First-principles data

BLYP run on TaS2, two-dimensional structure finished: work function φ = 4.8 eV
r2SCAN+D3(BJ) run on VGe2Sb (#156), 6 GPa finished: dilatation ΔV/V = -9.602 %
MACE-MPA-0 (machine-learned potential) run on Pb4HgSnTe6 (#164) finished: enthalpy of formation = -0.3 eV/atom
r2SCAN meta-GGA run on ZrSiS (#129), uniaxial strain ε = +1.6% along [100] (remark: doubtful: differences from other cells or methods may come from unequal k-meshes, smearings or other settings; without LO-TO splitting) finished: highest Γ-point phonon frequency = 341 cm⁻¹; vs lab value: unstrained ZrSiS (tetragonal PbFCl-type, P4/nmm): highest zone-centre phonon 347 cm⁻¹ (single crystal, 300 K, Raman spectroscopy)